First-principles data

Task: estimate the PBE result for a substitutional nitrogen impurity at the oxygen site (next to 2 Hf and 1 Ti) in hafnium titanate in I-4m2, No. 119 (1/20 substitution).
Answer: substitution energy 5.47 eV

Q: What does PBE give for Y2GeSiO7 in Cm, No. 8?
A: The energy of formation is -2.93 eV/atom.

Task: estimate the PBEsol result for a neutral Al-on-Ni antisite in CoNiAl2 in P21 (32-atom cell, from the pure elements).
Answer: defect formation energy 0.67 eV

In the lab, undoped KI (rocksalt, Fm-3m) shows a band gap of 6.2 eV.
Q: What does PBE give for a substitutional tellurium impurity at the iodine site in rock salt potassium iodide (1/16 substitution)?
A: The computed widest gap near the Fermi level is 3.052 eV and the computed gap between filled and empty levels is 0.000 eV.

Q: What does PET-OMAD-S (machine-learned potential) give for the (10-10) surface plane of TiMoN2 (titanium molybdenum nitride) in P-3m1, No. 164 (film thickness 5.0 Å)?
A: The surface energy is 1.78 J/m2.

Task: estimate the SevenNet-l3i5 (machine-learned potential) result for IrCoSi2 (iridium cobalt silicide) in Pmc2_1, No. 26.
Answer: volume 13.0 Å³/atom

Q: What does PBEsol give for cesium monosilicide in Cmcm, No. 63?
A: The density of states within about 0.2 eV of the Fermi level is 0.585 states/eV per atom and the mean Fermi velocity is 3.249 10⁵ m/s.

Q: What does LDA give for a substitutional arsenic impurity at the silicon site (next to 3 Co and 6 Ti) in TiCoSi (titanium cobalt silicide) in P31m, No. 157 (1/9 substitution)?
A: The density of states within about 0.4 eV of the Fermi level is 0.781 states/eV per atom, the net spin moment of the cell is 0.002 μB and the largest spin moment on one atom is 0.001 μB.

Task: estimate the RPBE+D3 result for a neutral missing silicon atom in SrAg2Si2 (strontium silver silicide) in I4/mmm, No. 139 (25-atom supercell).
Answer: density of states within about 0.4 eV of the Fermi level 0.352 states/eV per atom

Task: estimate the PBEsol result for a zinc silicon phosphide(11-20) slab in R3m, No. 160 (film thickness 7.6 Å).
Answer: surface energy 0.69 J/m2

Task: estimate the r2SCAN result for a substitutional silicon impurity at the aluminum site in aluminum nitride in Fm-3m, No. 225 (1/27 substitution).
Answer: net spin moment of the cell 0.999 μB and largest spin moment on one atom 0.346 μB

Task: estimate the PBEsol result for neutral interstitial lithium in AlGaMgO4 (aluminum gallium magnesium oxide) in R3m, No. 160 (28-atom host supercell, chemical potentials taken from the elemental phases).
Answer: defect formation energy 1.29 eV

Q: What does r2SCAN give for the (0001) surface of β-Si3N4 in P63/m (7.2 Å film)?
A: The ionization energy is 5.93 eV.

Task: estimate the LDA result for an AlGa4P2As3(100) slab in I-4m2, No. 119 (film thickness 3.9 Å) (remark: doubtful: it includes the strain energy of another functional's geometry).
Answer: surface energy 0.74 J/m2

Task: estimate the r2SCAN+D3(BJ) result for a substitutional gold impurity at the cadmium site in PbCdTe2 (lead cadmium telluride) in R3m, No. 160 (1/7 substitution) (remark: doubtful).
Answer: substitution energy 1.19 eV

Q: What does r2SCAN give for the (110) surface plane of TiCoBi intermetallic in F-43m, No. 216 (film thickness 8.4 Å)?
A: The computed smallest direct gap is 0.419 eV.